HISS predicts that the (010) surface of In2Ga3N3As2 [Cm] (7.2 Å film) has a theoretical E$_{g}$^dir of 1.903 eV.
HSE predicts that the (11-20) surface of MgCdSSe [P3m1] (4.2 Å film) has a theoretical E$_{g}$^dir of 3.701 eV.
HSE06+D3 gives ZrTeSe$_{4}$ [C2/m] a theoretical E$_{g}$^dir of 1.043 eV.
As measured, bulk BiTaO4 (P-1) has a band gap of 3.06 eV (powder, UV-vis diffuse reflectance). r²SCAN predicts that the (010) facet of BiTaO$_{4}$ (bismuth tantalate) [Cm] (7.9 Å thick) has a theoretical E$_{g}$^dir of 3.660 eV.
r²SCAN predicts that ZnCd$_{4}$Se$_{2}$Te$_{3}$ [Imm2] has a theoretical E$_{g}$^dir of 0.997 eV.
HISS gives the CdMg$_{2}$Te$_{3}$(010) surface [Cc] (13.7 Å thick) a theoretical E$_{g}$^dir of 3.194 eV.
TASK predicts that monoclinic ZnLiNaSe2(110) surface [C2/m] (film thickness 7.6 Å) has a theoretical E$_{g}$^dir of 4.074 eV.
HISS predicts that the Hg$_{2}$Cd$_{3}$S$_{2}$Te$_{3}$(11$\bar{2}$0) surface [R3m] (6.6 Å thick) has a theoretical E$_{g}$^dir of 2.136 eV.
r2SCAN+D3(BJ) predicts that the MgK$_{2}$GeS$_{4}$(100) surface [C2] (3.5 Å thick) has a theoretical E$_{g}$^dir of 2.635 eV.
HSE12s gives the Bi$_{3}$SbSe$_{6}$(010) surface [P2$_{1}$/m] (4.1 Å thick) a theoretical E$_{g}$^dir of 2.134 eV.
LDA gives NaKPH [P3m1] a theoretical E$_{g}$^dir of 1.206 eV.
MS0 predicts that the CdAg$_{2}$SiS$_{3}$Se(010) surface [Cm] (3.9 Å thick) has a theoretical E$_{g}$^dir of 2.505 eV.
HSE predicts that the AlIn$_{3}$N$_{2}$As$_{2}$(010) surface [Cm] (9.1 Å thick) has a theoretical E$_{g}$^dir of 0.471 eV.
HSE gives MgCa$_{2}$S$_{3}$ [Immm] a theoretical E$_{g}$^dir of 4.270 eV.
LDA predicts that a 2D form of Zr$_{4}$S$_{7}$Se [Cm] (1 monolayer) has a theoretical E$_{g}$^dir of 0.896 eV.
GGA-PBEsol predicts that the (010) surface of PbGe2F6 [C2/m] (13.9 Å film) has a theoretical E$_{g}$^dir of 3.441 eV.